Computed values

## LiMgPtSb [F-43m]
DFT-PBEsol results
ΔEf: -0.62 eV per atom

## Mg4ZnCd3Ga4 [P-43m]
DFT (LDA) results
remark: doubtful: it includes the strain energy of another functional's geometry
ΔEf: 0.02 eV per atom

## Al4Te3SeAt4 [P1]
rVV10 results
ΔEf: -0.57 eV per atom

## NbYb6O12 [R-3]
MACE-MPA-0 (machine-learned potential) results
ΔEf: -2.67 eV per atom

## Ti4SiSn [C2/m]
r2SCAN-L results
remark: doubtful: it includes the strain energy of another functional's geometry
ΔEf: -0.35 eV per atom

## ordered HgS0.5Se0.5 [P6_3mc]
DFT (LDA) results
remark: doubtful: it includes the strain energy of another functional's geometry
ΔEf: -0.18 eV per atom

## CuTlSe2 [I-42d]
DFT (r2SCAN) results
ΔEf: -0.30 eV per atom
experiment: formation enthalpy -97.91 kJ/mol (298 K, EMF)

## MoCs2OCl5 [I4mm]
DFT (r2SCAN) results
ΔEf: -1.89 eV per atom

## Be2Zn2Te3Se [Pm]
DFT (r2SCAN) results
ΔEf: -0.56 eV per atom

## PtLaSb [F-43m]
DFT (r2SCAN) results
ΔEf: -1.31 eV per atom

## HfNb2Mo3N6 [P312]
DFT-PBEsol results
ΔEf: -0.96 eV per atom

## eta-AuSn4 [Ccce]
WC results
ΔEf: -0.10 eV per atom
experiment: AuSn4 (Aea2): formation enthalpy -39.5 kJ/mol (solution calorimetry)

## Al3PAsSb [Cm]
DFT (LDA) results
remark: doubtful: it includes the strain energy of another functional's geometry
ΔEf: -0.38 eV per atom

## BaWS4 [I41/a]
rMS-RPBEl results
ΔEf: -0.96 eV per atom

## Tl2PdO2 [Cmc21]
DFT (r2SCAN) results
ΔEf: -0.61 eV per atom

## Rb2TiF6 [Fm-3m]
DFT (LDA) results
ΔEf: -3.46 eV per atom